At the PBE level, Zr2NiSiP (C2/m) shows a volume of 15.7 Å³/atom. According to PBEsol, rhombohedral Hg2AsI (R3m) (under biaxial strain of +0.8% in the (0001) plane) has a lattice constant a of 4.537 Å, a lattice constant c of 22.75 Å, a density of 7.406 g/cm³, a mean distance to the nearest neighbour of 2.682 Å, a shortest distance from As to its first shell of neighbours of 2.531 Å and a longest distance from As to its first shell of neighbours of 2.622 Å. According to PBEsol, rhombohedral Al2O3 (R-3) (+1% strain applied along the [0001] axis) has a calculated band gap of 5.75 eV. When unstrained Al2O3 (R-3c) is measured, the band gap is 8.8 eV. At the PBE+D3(BJ) level, orthorhombic As4S3Te3 (Immm) (under an applied pressure of 2 GPa) shows a density of states within about 0.2 eV of the Fermi level of 0.499 states/eV per atom. According to PBE+D3, rhombohedral Ge3Si3N8 (R3) (-1.2% strain applied along the [0001] axis) has an electron effective mass of 0.37 m_e. At the r2SCAN+rVV10 level, 3R-MoS2 (R3m) shows a volume of 18.0 Å³/atom. Experimentally, it has a volume of 17.68 Å³/atom (diffraction). According to PBEsol, LiC6 (P6/mmm) (+1.5% biaxial strain in the (0001) plane) has a volume of 8.6 Å³/atom. At the PBEsol level, orthorhombic HgZnPI (Pmm2) (+2% biaxial strain parallel to (001), zero out-of-plane strain) shows a hole mass (harmonic mean over directions) of 0.392 m_e, an energy relative to the unstrained cell of 6.880 meV/atom and a mean in-plane stress, positive in tension of 1.948 GPa.